DFT results

cubic ZrCoNiZn (space group F-43m, #216) by PBEsol → average DOS within approximately ±0.2 eV of the Fermi level 0.828 states/eV per atom, mean Fermi velocity ⟨v_F⟩ 3.164 10⁵ m/s
MgZnCdSe2Te (space group P1) by r2SCAN → effective mass of electrons 0.15 m₀
zincblende mercuric selenide (space group F-43m, #216), under uniaxial strain of -0.5% in the [111] direction by N12 → cell volume per atom 29.5 Å³ per atom [observed: unstrained HgSe (F-43m): volume 28.07 Å³/atom (diffraction)]
tetragonal ScSbS (space group P4/nmm, #129) by SOGGA → cell volume per atom 21.4 Å³ per atom
tetragonal magnesium sulphide (space group P42/mnm, #136), at 6 GPa by r2SCAN → maximum zone-centre phonon frequency ω_max of the modelled cell 354.2 cm^-1
tetragonal YPd2Ge2 (space group I4/mmm, #139), uniaxially strained by +1% along [100], zero transverse strain by r2SCAN → average DOS within approximately ±0.2 eV of the Fermi level 0.474 states/eV per atom, strain energy 0.926 meV/atom, uniaxial stress (tension positive) 1.745 GPa
tetragonal LuSc2InN (space group P4/mmm, #123) by PBEsol → lowest zone-centre optic mode frequency (negative when imaginary) 116.2 cm^-1, ρ_ab (phonon-limited, 300 K) 20.79 μΩ·cm, phonon-limited resistivity along the c axis at 300 K 20.33 μΩ·cm, EPC constant λ 0.172, mean free path of electrons at 300 K 10.45 nm
tetragonal Ga4NPAs2 (space group P-42m, #111) by LDA (remark: without LO-TO splitting) → highest phonon wavenumber at q = 0 (without LO–TO splitting) 463 cm^-1
BaLaZn2Sb2 (space group P-3m1) by r2SCAN (remark: doubtful) → (ρλ)_c 21.59 10⁻¹⁶ Ω m²
YScNb2O8 (space group I-4) by r2SCAN → volumetric mass density 5.324 g/cm^3, ⟨d_NN⟩ 1.941 Å, cell length a 5.101 Å, cell length c 10.73 Å, mean Y–neighbor distance (8 nearest neighbors) 2.328 Å, mean Sc–neighbor distance (8 nearest neighbors) 2.254 Å
rocksalt calcia by AFQMC → atomisation energy per atom 5.520 eV per atom [observed: cohesive energy 1062 kJ/mol (heats of formation)]
Ge4Se3Te (space group Cmmm) by SevenNet-l3i5 (machine-learned potential) → formation energy per atom -0.17 eV per atom
cubic RhCu (space group Pm-3m, #221) by HSE12 (remark: without LO-TO splitting) → highest phonon wavenumber at q = 0 (without LO–TO splitting) 243 cm^-1
cubic TaNi2In (space group Fm-3m, #225) by HSE12s → average DOS within approximately ±0.2 eV of the Fermi level 0.335 states/eV per atom, mean Fermi velocity ⟨v_F⟩ 5.601 10⁵ m/s
Te2O3F2 (space group P-1), +1% biaxial strain in the (001) plane by r2SCAN+D4 → cell volume per atom 14.7 Å³ per atom
wurtzite magnesium selenide, +1.5% biaxial strain in (11-20), no Poisson relaxation by HSE06 → calculated VBM–CBM gap 3.53 eV [observed: unstrained MgSe (zinc blende, F-43m): band gap 4.05 eV (300 K)]
tetragonal Ta5NbSi4 (space group P4/m, #83) by r2SCAN+D3(BJ) → formation energy per atom -0.65 eV per atom
4Hb-tantalum(IV) sulfide, biaxial ε_∥ = +0.5%, (0001) plane by rVV10 → average DOS within approximately ±0.4 eV of the Fermi level 0.556 states/eV per atom, strain energy 0.687 meV/atom, mean in-plane normal stress in the tension-positive convention 1.096 GPa
tetragonal BaMg4Ga2Sn (space group P4/mmm, #123) by PBEsol → elastic constant C33 73.80 GPa, elastic constant C44 34.05 GPa, Poisson's ratio from the Hill-averaged bulk and shear moduli 0.221, v_L (polycrystal) 4.449 km/s, shear sound speed (polycrystalline) 2.662 km/s, Debye temperature (elastic) 299.1 K
trigonal TiSn2Se6 (space group P-31m, #162), with the lattice vectors of TiSn2S6 by HSE06+D3(BJ) (remark: without LO-TO splitting) → highest phonon wavenumber at q = 0 (without LO–TO splitting) 321 cm^-1
monoclinic PdPt3Ge4 (space group Pm, #6) by rSCAN (remark: doubtful: it includes the strain energy of another functional's geometry) → formation energy per atom -0.47 eV per atom
monoclinic Zr2P2O (space group C2/m, #12) by HSE06 → average DOS within approximately ±0.2 eV of the Fermi level 0.104 states/eV per atom
orthorhombic CoCuSn8 (space group C222, #21) by SevenNet-l3i5 (machine-learned potential) → lowest zone-centre optic mode frequency (negative when imaginary) 35.33 cm^-1
cubic MgAuGa (space group F-43m, #216) by optB88-vdW → cell volume per atom 20.4 Å³ per atom [observed: MgAuGa (P-62m): volume 17.62 Å³/atom (296 K, diffraction)]